PBEsol predicts that orthorhombic NaNbF3 (Imma) has a lowest q = 0 optical phonon frequency ν_opt (minus sign if imaginary) of -215.6 cm-1.
r2SCAN predicts that tetragonal MnNi2In3 (P4/mmm) (at a pressure of 3 GPa) has a V/N of 15.7 Å3/atom.
v2-sregTM predicts that CrSn2 (P6222) (-1.5% biaxial strain in the (0001) plane) has a total magnetic moment per atom of 0.84 Bohr magnetons per atom.
r2SCAN gives tetragonal MgZr2Pt9 (P4/mmm) (+2% (110) biaxial strain) a strain along the (110) plane normal of -1.486 %.
N12 predicts that PdNiCuIn (Pmmm) (remark: without LO-TO splitting) has a highest phonon wavenumber at q = 0 (without LO–TO splitting) of 219 cm-1.
PBEsol gives InN (+2.25% biaxial strain in (0001), no Poisson relaxation) (remark: without LO-TO splitting) a highest phonon wavenumber at q = 0 (without LO–TO splitting) of 528 cm-1. In the lab, InN (F-43m) shows a highest zone-centre phonon of 457 cm⁻¹ (film, Raman scattering).
r2SCAN gives orthorhombic RuPtCuAl3 (Cmmm) a V/N of 13.5 Å3/atom.
r2SCAN+rVV10 gives monoclinic BaSrTl4O4 (P2/m) an electron effective mass m* of 0.31 m_e.
HSE06 gives trigonal B2Al4N5As (P3m1) a N(E) within ~0.4 eV of EF of 0.061 states/eV per atom.
HSE06 predicts that Sn3Ge4Si3 (Imm2) has a unit-cell parameter a of 4.153 angstrom, a b-axis lattice constant of 4.153 angstrom, a lattice parameter c of 29.39 angstrom, a volumetric mass density of 4.788 g/cm3, a mean distance to the closest neighbouring atom of 2.526 angstrom and a distance from silicon to the closest atom in its first coordination shell of 2.461 angstrom.
HSE06 gives orthorhombic CsMg3ZnPAs2 (Pmm2) a theoretical min. direct gap of 1.805 eV and a hole effective mass (harmonic mean over directions) of 0.456 m_e.
PET-MAD-S 1.6 (machine-learned potential) gives tetragonal BaGaGeF (P4/nmm) a lowest q = 0 optical phonon frequency ν_opt (minus sign if imaginary) of 54.32 cm-1.
TASK gives trigonal CsK2I3 (P-3m1) (remark: doubtful) an electron effective mass m* of 0.62 m_e.
r2SCAN gives triclinic Cu2CdGeSe4 (P1) a theoretical band gap Eg of 0.00 eV. When Cu2CdGeSe4 (I-42m) is measured, the band gap is 1.14 eV (powder, external quantum efficiency edge).
PBEsol+SOC gives trigonal Ba2MnO3 (P-3m1) (at a pressure of 16 GPa) a total magnetic moment per atom of 0.83 Bohr magnetons per atom.
PBEsol predicts that orthorhombic Cs2Te3 (Cmc2_1) has a V/N of 42.6 Å3/atom.
r2SCAN predicts that tetragonal Ni2SSe (I-4m2) has a N(E) within ~0.4 eV of EF of 0.631 states/eV per atom and a total energy with respect to the P-4m2-ordered phase of 13.49 meV atom⁻¹.
PBEsol gives monoclinic Ni2AuAgIn4 (P2/m) a theoretical band gap Eg of 0.00 eV.
r2SCAN gives orthorhombic Co2NiCuAl4 (Pmm2) an incompressibility of 176 GPa.
r2SCAN gives rhombohedral ScSbIn2O6 (R3) an electron effective mass m* of 0.65 m_e.
r2SCAN predicts that monoclinic Ag2CdSiSe2Te2 (Cm) has an electron effective mass m* of 0.10 m_e.
LAK predicts that tetragonal ZrHfCu (P4/nmm) has a N(E) within ~0.2 eV of EF of 0.494 states/eV per atom.
PBEsol predicts that orthorhombic HfW2VO8 (C222) has a formation energy from the elements of -2.39 eV atom⁻¹.
r2SCAN gives Na4TiVF10 (C2/m) a maximum local spin moment of 2.192 μB.
TM predicts that cubic MnPd2Zn (Fm-3m) has a theoretical band gap Eg of 0.00 eV.
HSE06+BSE predicts that Rb2NbO3F (I4mm) has a binding energy of the first direct exciton of 0.797 eV, an energy of the lowest optically active exciton of 3.104 eV and a n(589 nm) with excitonic effects of 2.047.
PBEsol predicts that CsRb2ReO4 (I-42m) has a volumetric mass density of 5.377 g/cm3 and a mean distance to the closest neighbouring atom of 2.210 angstrom.
r2SCAN predicts that tetragonal Sr2RhCoSi2 (P-4m2) (+1.2% (001) biaxial strain) has a N(E) within ~0.2 eV of EF of 0.496 states/eV per atom and an avg. in-plane stress (+ = tension) of 1.637 GPa.
rev-vdW-DF2 gives nitronium nitrate (N2O5) (P6_3/mmc) (at a pressure of 0.5 GPa) (remark: doubtful) a hole effective mass (harmonic mean over directions) of 3.021 m_e.
AM05 gives WCo3 (Pm-3n) (spins ferromagnetic) (remark: doubtful: it includes the strain energy of another functional's geometry) a formation energy from the elements of 0.08 eV atom⁻¹.
TM predicts that orthorhombic Co5Si6 (Immm) has a theoretical band gap Eg of 0.00 eV.
PBEsol gives Zr5Al2Si3 (R-3m) a N(E) within ~0.2 eV of EF of 0.597 states/eV per atom.